Computed values

Formula & Symmetry & Case & lab value & Functional & Remark & Result \\
\hline
Co & #225 & - & bulk modulus 182 GPa (300 K) & GGA-PBEsol & - & bulk modulus B_0 237 GPa \\
PtPd2NiSi4 & #6 & - & - & AM05 & - & electronic density of states near the Fermi level (within about 0.2 eV) 0.302 states/eV per atom \\
SiO2 & #19 & (100) biaxial strain, ε = +1.5% & - & non-SCC DFTB (tight binding) & - & E(ε) − E(0) 1.332 meV atom⁻¹; average of the two in-plane principal stresses (tension taken as positive) 1.053 GPa \\
Li7TaO6 & #146 & biaxially strained by +1.5% in the (0001) plane, cell otherwise fixed & - & GGA-PBE & doubtful & effective mass of electrons 2.54 m_e \\